First-principles data

When PtSSe (P3m1) (P3m1 order with 40% unlike pairs) is calculated with r2SCAN (remark: doubtful: it includes the strain energy of another functional's geometry), the E − E(P3m1 order, 60% unlike pairs) is 1.690 meV/atom.
When cubic SrHfO3 (Pm-3m) (at 6 GPa) is calculated with LDA (remark: doubtful), the hole effective mass (harmonic mean over directions) is 1.250 m₀.
When HfSnSSe3 (P3m1) (-2% biaxial strain in the (0001) plane) is calculated with r2SCAN+D3(BJ), the average electron effective mass is 0.37 m₀.
We ran PBE+U on Fe1 O8 Os2 V1 (Cmcm, orthorhombic) and found that its max. atomic spin moment ms is 4.170 μB.
When Ca2 Ga1 Li1 (Fm3̄m, cubic) is calculated with r2SCAN, the density of states within about 0.2 eV of the Fermi energy is 0.492 states/eV per atom, the average electron speed at the Fermi level is 3.561 10⁵ m/s, the arithmetic mean of the Voigt and Reuss shear moduli is 23.64 GPa, the Young's modulus E in the Hill approximation is 56.38 GPa, the elastic stiffness constant C11 is 51.74 GPa and the elastic stiffness constant C12 is 19.96 GPa.
When monoclinic Ni₃Se₄ (under biaxial strain of +4.5% in the (010) plane) is calculated with LDA, the density of states within about 0.2 eV of the Fermi energy is 0.656 states/eV per atom.
We ran r2SCAN on a sheet of Nb1 Re1 S4 and found that its ionization potential is 5.92 eV.
We ran PBE+U on Sr5Co2Cr3O14 (P1) and found that its ΔEf is -2.43 eV per atom.
We ran GFN1-xTB (tight binding) on Hf1 O8 Ti3 (C2/m, monoclinic) (under biaxial strain of +2.4% in the (001) plane) and found that its strain energy per atom is 8.302 meV/atom and its mean in-plane normal stress in the tension-positive convention is 5.700 GPa.
When O6 Sc2 Si1 Zn1 (P6̄m2, hexagonal) is calculated with PBEsol, the hole effective mass (harmonic mean over directions) is 0.960 m₀.
When B3 BeSe is calculated with LDA (VWN), the calculated bandgap energy is 2.52 eV. When BeSe (F-43m) is measured, the band gap is 4.2 eV.
When C2 Si1 Ti1 (P4̄m2, tetragonal) is calculated with r2SCAN, the ΔEf is -0.19 eV per atom.
When Fe3Cu3Sn2 (P-6m2) is calculated with PW91, the magnetic moment is 0.86 μB per atom.
When Hf1 O4 Zr1 (I4₁/a, tetragonal) (+0.5% uniaxial deformation along [001]) is calculated with PBE, the strain energy per atom is 0.146 meV/atom and the axial stress under uniaxial loading (tensile positive) is 1.230 GPa.
When matlockite (PbFCl) (P4/nmm) (+3% biaxial strain in the (001) plane) is calculated with PBE, the volume is 21.5 Å³ per atom. Experimentally, unstrained PbFCl (P4/nmm) has a volume of 20.40 Å³/atom (diffraction).
We ran PW91 on Hg2 Mg2 Se3 Te1 (Cm, monoclinic) (remark: doubtful: the gap is so narrow that the bands may be inverted) and found that its hole effective mass (harmonic mean over directions) is 0.176 m₀.
When F4 Sn1 (I4/mmm, tetragonal) (under biaxial strain of -1.6% in the (001) plane) is calculated with r2SCAN+D3(BJ), the volume is 12.4 Å³ per atom. Experiment gives unstrained F4 Sn1 (I4/mmm) a volume of 13.01 Å³/atom (diffraction).
We ran r2SCAN on Cd1 Mn1 (Pm3̄m, cubic) (remark: not the ground state) and found that its ΔEf is 0.06 eV per atom.
When Ga1 In1 Ni4 (P6̄m2, hexagonal) is calculated with LDA (remark: doubtful), the density of states within about 0.2 eV of the Fermi energy is 0.511 states/eV per atom.
We ran r2SCAN on Ni4GeSi3 (R3) (-1% biaxial strain in the (0001) plane) and found that its density of states within about 0.2 eV of the Fermi energy is 0.316 states/eV per atom, its strain energy per atom is 1.985 meV/atom and its mean in-plane normal stress in the tension-positive convention is -2.796 GPa.
When RuOS (Pmn21) (-1.6% biaxial strain in the (001) plane) is calculated with PBEsol, the distance from Ru to its farthest first-shell neighbor is 2.270 angstrom and the strain along the (001) plane normal is 1.478 %.
We ran PBE on KAgAlF5 (Pmmm) (+2.25% shear strain between [001] and [100]) (remark: doubtful) and found that its hole effective mass (harmonic mean over directions) is 4.934 m₀.
We ran PET-OMat-S (machine-learned potential) on CdHg3S4 (P3m1) and found that its ΔEf is -0.25 eV per atom.
We ran RPBE on Al1 Ga1 Sb2 (P4̄m2, tetragonal) (under biaxial strain of -3% in the (001) plane) (remark: without LO-TO splitting) and found that its highest Γ-point phonon frequency is 325 1/cm.